## C26H34N4O10 (space group P-1)
r2SCAN+rVV10 results
volume per atom: 9 Å3/atom

## Sc2NiGa5 (space group I4/mmm)
DFT (r2SCAN) results
volume per atom: 16 Å3/atom

## Mg8NiPt2 (space group C2/m)
DFT (r2SCAN) results
volume per atom: 18 Å3/atom

## Cs3Np2ScTe6 (space group C2/m)
r2SCAN+rVV10 results
volume per atom: 39 Å3/atom

## Cu5Mn2(PO4)4(OH)2 (space group P-1)
r2SCAN+U results
volume per atom: 11 Å3/atom
measured: volume 10.56 Å³/atom (diffraction)

## AgAuY2 (space group Fm-3m)
DFT (r2SCAN) results
volume per atom: 23 Å3/atom

## K3LiPb2Sn2 (space group Cmcm)
DFT (r2SCAN) results
volume per atom: 36 Å3/atom

## BaPd3Si2 (space group C2/m)
DFT (r2SCAN) results
volume per atom: 19 Å3/atom

## AlMg30O32V (space group P4/mmm)
r2SCAN+U results
volume per atom: 9 Å3/atom

## Cl6In2Pa (space group P2_1/c)
r2SCAN+rVV10 results
volume per atom: 30 Å3/atom

## CaMg6 (space group Pnma)
DFT (r2SCAN) results
volume per atom: 26 Å3/atom

## AlCuGa2Ir2Zr3 (space group Amm2)
DFT (r2SCAN) results
volume per atom: 17 Å3/atom